First-principles data

PET-OMat-S (machine-learned potential) gives WMoCo6 [P-6m2] a volume of 11.5 Å³/atom.

GGA-PBEsol predicts that CsCNS [#62] (+1% biaxial strain in the (001) plane) has a volume of 25.8 Å³/atom. In the lab, unstrained CsCNS (Pnma) shows a volume of 26.31 Å³/atom (diffraction).

SevenNet-l3i5 (machine-learned potential) gives NaCl-type InSe a bulk modulus of 47 GPa. Measurements on it find a bulk modulus of 51.2 GPa (rock-salt, high-pressure phase, equation of state extrapolated to zero pressure, powder XRD).

r²SCAN gives NbAs [I41md] a shear modulus (Hill average) of 87.05 GPa, a Young's modulus (Hill average) of 223.3 GPa, an elastic constant C11 of 287.2 GPa, an elastic constant C12 of 141.3 GPa, an elastic constant C13 of 117.9 GPa and an elastic constant C33 of 227.9 GPa.

GGA-PBE predicts that W3Pt2Al4 [#21] has a density of states within about 0.2 eV of the Fermi level of 0.703 states/eV per atom.

GGA-PBEsol predicts that In4Al4As3Sb5 [#25] has a formation energy of -0.15 eV/atom.

mBJ predicts that GeSi3O8 [#5] has a theoretical band gap of 7.25 eV.

PBE0 predicts that Ca2SnO4 [#14] has a theoretical smallest direct gap of 5.014 eV. Experimentally, Ca2SnO4 (Pbam) has a band gap of 5.05 eV.

PET-OMat-S (machine-learned potential) gives YB3O6 [#72] a volume of 10.0 Å³/atom.

TPSS predicts that ScAgO3 [P63cm] has a volume of 12.5 Å³/atom.

MS2 predicts that Sc2InGaSe6 [#146] has a theoretical smallest direct gap of 1.267 eV.

PBE+D3(BJ) gives WMoSe2Te2 [#44] a theoretical band gap of 0.66 eV.

GGA-PBEsol predicts that LiAgTa2O6 [R3] (-1.5% biaxial strain in the (0001) plane) has a lattice constant a of 5.264 Å, a lattice constant c of 14.03 Å, a density of 8.476 g/cm³, a mean distance to the nearest neighbour of 1.986 Å, a shortest distance from Ta to its first shell of neighbours of 1.937 Å and a longest distance from Ta to its first shell of neighbours of 2.044 Å.

MACE-MPA-0 (machine-learned potential) gives CuPt-ordered In2PAs (+2% biaxial strain in the (0001) plane) (remark: without LO-TO splitting) a highest zone-center phonon frequency of 285 cm-1.

GGA-PBEsol gives TaNb3Co8 [#160] a lattice constant a of 4.699 Å, a lattice constant c of 23.01 Å, a density of 10.54 g/cm³, a mean distance to the nearest neighbour of 2.472 Å, a shortest distance from Nb to its first shell of neighbours of 2.731 Å and a longest distance from Nb to its first shell of neighbours of 2.899 Å.

HSE06@PBE gives MgTaNbO6 [P42nm] (+2.25% biaxial strain in the (001) plane, other dimensions held) a theoretical smallest direct gap of 4.290 eV.

PET-OMat-S (machine-learned potential) gives 6H-SiC [P63mc] an energy relative to the R3m structure of -0.21 meV/atom.

GGA-PBE gives Li2Ag [#191] (on the lattice of Li2Pd) a lowest optical phonon at the zone centre (negative if imaginary) of -93.26 cm⁻¹.

AM05 gives ZrSiCSn [P3m1] (remark: doubtful) a mean Fermi velocity of 2.604 10⁵ m/s.

PW91 predicts that ScNbO4 [P-4m2] (remark: doubtful: it includes the strain energy of another functional's geometry) has a formation energy of -3.02 eV/atom.

PBE+D4 gives klockmannite CuSe (+1% uniaxial strain along [0001]) a density of states within about 0.4 eV of the Fermi level of 0.332 states/eV per atom.

r²SCAN predicts that AgCoAl [#107] has a lowest optical phonon at the zone centre (negative if imaginary) of 134.6 cm⁻¹.

r²SCAN predicts that VSnS4 [#65] (at 3 GPa) has a density of states within about 0.2 eV of the Fermi level of 0.254 states/eV per atom, a spin polarisation near the Fermi level of 68.15 % and a largest spin moment on one atom of 1.286 μB.

GW (G₀W₀@PBE) gives GaBN2 [#156] a theoretical band gap of 4.78 eV.

EAM (force field) predicts that Fe2PtPd [#123] has a lowest optical phonon at the zone centre (negative if imaginary) of 90.54 cm⁻¹.

GGA-PBEsol gives NbCoAl [#38] a volume of 13.7 Å³/atom.

PET-MAD-S 1.6 (machine-learned potential) predicts that In4AlSb5 [#160] has a lowest optical phonon at the zone centre (negative if imaginary) of 27.41 cm⁻¹.

MACE-MPA-0 (machine-learned potential) gives Co3NiCu4 [C2] a shear modulus (Hill average) of 73.49 GPa, a Young's modulus (Hill average) of 191.5 GPa, a Poisson's ratio (Hill average) of 0.303, a longitudinal speed of sound in a polycrystal of 5.409 km/s, a transverse speed of sound in a polycrystal of 2.876 km/s and an elastic Debye temperature of 424.6 K.

SevenNet-0+D3(BJ) (machine-learned potential) predicts that Ga4PSb3 [#115] has a volume of 26.1 Å³/atom.

PBE+U gives RbCrAsO4 [P-1] a largest spin moment on one atom of 3.750 μB.

GGA-PBEsol gives cubic BN a mean electron effective mass of 0.38 m_e.

GGA-PBE gives InB2P3 [R3] a lattice constant a of 6.108 Å, a lattice constant c of 18.04 Å, a density of 3.921 g/cm³, a mean distance to the nearest neighbour of 2.080 Å, a shortest distance from P to its first shell of neighbours of 1.924 Å and a longest distance from P to its first shell of neighbours of 2.441 Å.